BaRuP (P4/nmm); AM05 (remark: without LO-TO splitting); top zone-centre optical mode 371 1/cm
KO₂Cl (C2/c); MACE-MPA-0 (machine-learned potential) (remark: without LO-TO splitting); top zone-centre optical mode 792 1/cm
CsKIn2O2 (Cm), +1.2% shear strain between [001] and [010]; HSE06 hybrid DFT (remark: without LO-TO splitting); top zone-centre optical mode 397 1/cm
Ba₂Sb₂O₇ (Imma); GGA-PBEsol (remark: without LO-TO splitting); top zone-centre optical mode 706 1/cm
Mg₂LaZn₂ (I4/mmm); vdW-DF2 (remark: doubtful: the differences between the cells may be largely numerical noise or rounding; without LO-TO splitting); top zone-centre optical mode 258 1/cm
Zr2CB (P4mm); GGA-PBEsol (remark: without LO-TO splitting); top zone-centre optical mode 573 1/cm
YScO₃ (Imma), at a pressure of 15 GPa; r2SCAN meta-GGA (remark: without LO-TO splitting); top zone-centre optical mode 785 1/cm
calcite-type GaBO₃, uniaxial [0001] strain of +1.6%; GGA-PBEsol (remark: without LO-TO splitting); top zone-centre optical mode 1231 1/cm
ordered Sn₀.₂Ge₀.₁Si₀.₇ (Imm2); r2SCAN meta-GGA (remark: without LO-TO splitting); top zone-centre optical mode 475 1/cm
SrRuIrSe₆ (P312); HSE06 hybrid DFT (remark: without LO-TO splitting); top zone-centre optical mode 233 1/cm
AlGa₅N₆ (R3); PET-OMAD-S (machine-learned potential) (remark: without LO-TO splitting); top zone-centre optical mode 679 1/cm
ordered Ta₀.₅Nb₀.₅Mo₃ (P4/mmm), ε_biax = -1% in the (100) plane; PET-MAD-S 1.6 (machine-learned potential) (remark: without LO-TO splitting); top zone-centre optical mode 235 1/cm
In₂S (Cmcm), ε_biax = -3% in the (001) plane; HSE06 hybrid DFT (remark: without LO-TO splitting); top zone-centre optical mode 187 1/cm
Au2Ga2GeO6 (C2/m), at 9 GPa; PET-OMat-S (machine-learned potential) (remark: without LO-TO splitting); top zone-centre optical mode 685 1/cm
ordered K₀.₅Na₀.₅CuTe (P3̄m1); GGA-PBEsol (remark: without LO-TO splitting); top zone-centre optical mode 190 1/cm
AcScSeO₆ (P312); SevenNet-0+D3(BJ) (machine-learned potential) (remark: without LO-TO splitting); top zone-centre optical mode 634 1/cm
SnC (P4₂/mnm), uniaxial ε_[001] = +1%, ε⊥ = 0; GGA-PBEsol (remark: without LO-TO splitting); top zone-centre optical mode 672 1/cm
ordered Cd₀.₅Zn₀.₅S₀.₅Se₀.₅ (P3m1); r²SCAN+D3(BJ) (remark: without LO-TO splitting); top zone-centre optical mode 336 1/cm
ordered GeS₀.₂Se₀.₂Te₀.₆ (Cm), ε_biax = +1% in the (001) plane; HSE06 hybrid DFT (remark: without LO-TO splitting); top zone-centre optical mode 258 1/cm
2H-TaS2 (P63/mmc), -3% biaxial strain in the (0001) plane; r²SCAN+D3(BJ) (remark: without LO-TO splitting); top zone-centre optical mode 414 1/cm; vs lab value: unstrained TaS2 (2H, P63/mmc): highest zone-centre phonon = 400 cm⁻¹ (Raman spectroscopy)
BaSi₆N₈O (Imm2), at a pressure of 3 GPa; GGA-PBEsol (remark: without LO-TO splitting); top zone-centre optical mode 1137 1/cm
RuPt2Al4 (R-3m), +2% uniaxial strain along [0001], other dimensions held; r2SCAN meta-GGA (remark: without LO-TO splitting); top zone-centre optical mode 338 1/cm
SrAg5 (F-43m), at 1 GPa; GGA-PBEsol (remark: without LO-TO splitting); top zone-centre optical mode 236 1/cm
Pb₂Se₃ (R3̄m); r²SCAN+rVV10 (remark: without LO-TO splitting); top zone-centre optical mode 156 1/cm
WSnO4 (Pnna), +1.5% biaxial strain in the (001) plane; GGA-PBEsol (remark: without LO-TO splitting); top zone-centre optical mode 949 1/cm; vs lab value: unstrained WSnO4 (Pnna): highest zone-centre phonon = 778 cm⁻¹ (powder, micro-Raman spectroscopy)
ordered CuIn₀.₅Al₀.₅Se₂ (I4̄); GGA-PBEsol (remark: without LO-TO splitting); top zone-centre optical mode 338 1/cm
BAl₄N₂As₃ (I4̄m2); PET-OMAD-S (machine-learned potential) (remark: without LO-TO splitting); top zone-centre optical mode 632 1/cm
HfTiZnIn (P4mm), ε_biax = -1.2% in the (001) plane; r2SCAN meta-GGA (remark: without LO-TO splitting); top zone-centre optical mode 229 1/cm
Zr₆AlC (R3̄); GGA-PBEsol (remark: without LO-TO splitting); top zone-centre optical mode 573 1/cm
AcHgO6I (P312), +3% biaxial strain in the (0001) plane; GGA-PBEsol (remark: without LO-TO splitting); top zone-centre optical mode 666 1/cm
Pt₂Al₃ (I4/mmm), using the Co₂Al₃ cell parameters; r2SCAN meta-GGA (remark: without LO-TO splitting); top zone-centre optical mode 455 1/cm
Ca₂BiSbO₆ (C2/m); HSE06 hybrid DFT (remark: without LO-TO splitting); top zone-centre optical mode 701 1/cm